1T-titanium diselenide, arsenic dopant on a titanium site, 1/9 substitution
functional: LDA
remark: doubtful: it includes the strain energy of another functional's geometry
substitution energy E_sub: 3.54 eV

Sn3CuO4 (Amm2, no. 38), ultrathin sheet, 1 monolayer
functional: HSE12s
average DOS within approximately ±0.2 eV of the Fermi level: 0.071 states/eV per atom

Mg3S2Se (Immm, no. 71), (010)-oriented surface, 10.6 Å thin film
functional: r²SCAN+D4
CBM depth below vacuum: 2.51 eV

TiTaNbRu3 (P4mm, no. 99), (110)-oriented surface, 6.5 Å thin film
functional: HSE06
remark: doubtful
average DOS within approximately ±0.2 eV of the Fermi level: 0.534 states/eV per atom

Pt2NiAl3 (P-4m2, no. 115), gallium dopant on a platinum site, 1/8 substitution
functional: BEEF-vdW
remark: doubtful: it includes the strain energy of another functional's geometry
substitution energy E_sub: 1.86 eV

NiPS (P21/c, no. 14)
functional: TM
average DOS within approximately ±0.4 eV of the Fermi level: 0.578 states/eV per atom

Cu2STe (P4mm), sheet, 2 layers
functional: rev-vdW-DF2
average DOS within approximately ±0.2 eV of the Fermi level: 0.665 states/eV per atom

Ge2Sb2SeTe4 (Cm, no. 8), (010)-oriented surface, 8.9 Å thin film
functional: r²SCAN
calculated minimum direct band gap: 0.277 eV
lab value: Ge2Sb2SeTe4 (alloy, R-3m): band gap 0.59 eV (film, FTIR reflectance and ellipsometry)

Ag2TlAlS4 (I-4)
functional: GGA-PBEsol
CBM effective mass: 0.10 m₀

MgPd3P (P21/m, no. 11)
functional: GGA-PBEsol
Debye temperature derived from elastic moduli: 274.1 K

Sn5Ge3Si4 (P3m1, no. 156), oxygen dopant on a germanium site (next to 3 Ge and 1 Sn), 1/9 substitution
functional: r²SCAN
substitution energy E_sub: 0.01 eV

B2 IrAl (Pm-3m, no. 221), gold dopant on an iridium site, 1/16 substitution
functional: r²SCAN
average DOS within approximately ±0.4 eV of the Fermi level: 0.336 states/eV per atom